With GGA-PBEsol, we obtain for zinc-blende Si<sub>0.5</sub>Ge<sub>0.5</sub> (F-43m) (+0.8% isotropic strain within the (110) plane) a computed minimum direct band gap of 1.440 eV.

Calculations on cobalt sulfoantimonide (P2<sub>1</sub>3) (-1.6% isotropic strain within the (001) plane) with PBE0 yield a computed minimum direct band gap of 2.245 eV. When unstrained CoSbS (Pbca) is measured, the band gap is 0.69 eV (polycrystal, Arrhenius slope of the intrinsic resistivity above 700 K).